{"formula": "rhombohedral GaAl3As3P", "sg": "R3m", "xc": "r²SCAN", "V/N [Å3/atom]": 22.2}
{"formula": "tetragonal Cu2TlAlS4", "sg": "I-42m", "xc": "HSE12s", "V/N [Å3/atom]": 20.4}
{"formula": "tetragonal CdZn3S4", "sg": "P-4m2", "xc": "r²SCAN", "V/N [Å3/atom]": 20.9}
{"formula": "monoclinic GaAl3As2PSb", "sg": "Pm", "case": "+0.5% equibiaxial strain in (001)", "xc": "GGA-PBEsol", "V/N [Å3/atom]": 23.8}
{"formula": "orthorhombic Hf2Ti2N3", "sg": "Imm2", "xc": "GGA-PBEsol", "V/N [Å3/atom]": 11.9}
{"formula": "trigonal ZrMo2O8", "sg": "P-3m1", "xc": "rVV10", "V/N [Å3/atom]": 16.0, "expt.": "ZrMo2O8 (C2/c): volume 13.00 Å³/atom (diffraction)"}
{"formula": "Hf2Zr2Co4ZnCd", "sg": "C2", "xc": "HSE", "V/N [Å3/atom]": 16.1}
{"formula": "Pb4SeTe3", "sg": "P4/mmm", "xc": "GFN1-xTB (tight binding)", "V/N [Å3/atom]": 29.2}
{"formula": "cubic Mo3W", "sg": "Pm-3n", "xc": "r2SCAN+SOC", "V/N [Å3/atom]": 16.0}
{"formula": "monoclinic Cd3Zn3S2Te4", "sg": "Cm", "xc": "Stillinger-Weber (force field)", "V/N [Å3/atom]": 27.9}
{"formula": "tetragonal Cd3SSe2", "sg": "I-4m2", "xc": "LDA", "V/N [Å3/atom]": 26.5}
{"formula": "orthorhombic CaSO2", "sg": "Aea2", "xc": "Hartree-Fock", "V/N [Å3/atom]": 15.2}
{"formula": "tetragonal LaVO4", "xc": "PET-OMAD-S (machine-learned potential)", "V/N [Å3/atom]": 15.5, "expt.": "LaVO4 (P21/c): volume 13.90 Å³/atom (293 K, diffraction)"}
{"formula": "orthorhombic InGaTe3", "sg": "Cmc2_1", "xc": "r2SCAN+D3(BJ)-ATM", "V/N [Å3/atom]": 32.4}
{"formula": "LiZnN", "sg": "F-43m", "case": "-0.5% uniaxial strain along [111]", "xc": "GGA-PBEsol", "V/N [Å3/atom]": 9.5, "expt.": "unstrained LiZnN (F-43m): volume 9.67 Å³/atom (diffraction)"}
{"formula": "tetragonal HfZr3Pd2", "sg": "P4mm", "xc": "GGA-PBEsol", "V/N [Å3/atom]": 19.3}
{"formula": "orthorhombic Ti3Co2IrAl6", "sg": "Cmmm", "xc": "GGA-PBEsol", "remark": "doubtful: it relaxed to a cell whose proportions differ from the given one's by over 8%", "V/N [Å3/atom]": 13.9}
{"formula": "trigonal BeS", "sg": "P-3m1", "case": "-2% equibiaxial strain in (0001)", "xc": "PBEsol+D3(BJ)", "V/N [Å3/atom]": 14.1}
{"formula": "rhombohedral TiNBr", "sg": "R-3m", "case": "[11-20] axis strained uniaxially by -2%", "xc": "HSE06+D3(BJ)", "V/N [Å3/atom]": 15.2, "expt.": "unstrained TiNBr (Pmmn): volume 18.26 Å³/atom (diffraction)"}
{"formula": "Au2MgSiS4", "sg": "Pmn21", "xc": "GGA-PBEsol", "V/N [Å3/atom]": 20.8}
{"formula": "TaTiC2", "sg": "Pmmn", "xc": "r²SCAN", "V/N [Å3/atom]": 10.7}
{"formula": "Ca4H6BrCl", "sg": "C2/m", "case": "+1.5% biaxial strain in the (010) plane", "xc": "GGA-PBEsol", "V/N [Å3/atom]": 14.3}
{"formula": "SrCa3Ni4C4", "sg": "I-42m", "xc": "HSE", "V/N [Å3/atom]": 16.3}
{"formula": "orthorhombic Mg2Cd2ZnTe5", "sg": "Imm2", "xc": "r²SCAN", "V/N [Å3/atom]": 33.3}
{"formula": "D022 TaNi3", "sg": "I4/mmm", "xc": "HSE", "V/N [Å3/atom]": 11.9, "expt.": "volume 12.26 Å³/atom (diffraction)"}
{"formula": "monoclinic Sc2TiIr3", "sg": "P2/m", "xc": "GGA-PBEsol", "V/N [Å3/atom]": 15.7}
{"formula": "monoclinic Cd3In2GaSb3S3", "sg": "Cm", "xc": "MACE-MPA-0 (machine-learned potential)", "V/N [Å3/atom]": 30.2}
{"formula": "cubic perovskite SrSiO3", "case": "external pressure of 10 GPa", "xc": "PBEsol+D3", "V/N [Å3/atom]": 9.3, "expt.": "SrSiO3 (C2/c) at ambient pressure: volume 14.92 Å³/atom (293 K, diffraction)"}
{"formula": "orthorhombic Ti4TaV3Mn2", "sg": "Amm2", "case": "[100] axis strained uniaxially by +1%", "xc": "BEEF-vdW", "V/N [Å3/atom]": 14.7}
{"formula": "V2B3", "sg": "Cmcm", "xc": "MACE-MPA-0 (machine-learned potential)", "V/N [Å3/atom]": 8.4, "expt.": "volume 8.41 Å³/atom (diffraction)"}
{"formula": "monoclinic Ca4LaB3O10", "sg": "Cm", "case": "external pressure of 2.5 GPa", "xc": "GGA-PBEsol", "V/N [Å3/atom]": 12.4, "expt.": "Ca4LaB3O10 (Cm) at ambient pressure: volume 13.01 Å³/atom (diffraction)"}
{"formula": "AgCuPS4", "sg": "I-4", "case": "-4.5% biaxial strain in the (001) plane", "xc": "r2SCAN+rVV10", "V/N [Å3/atom]": 20.8}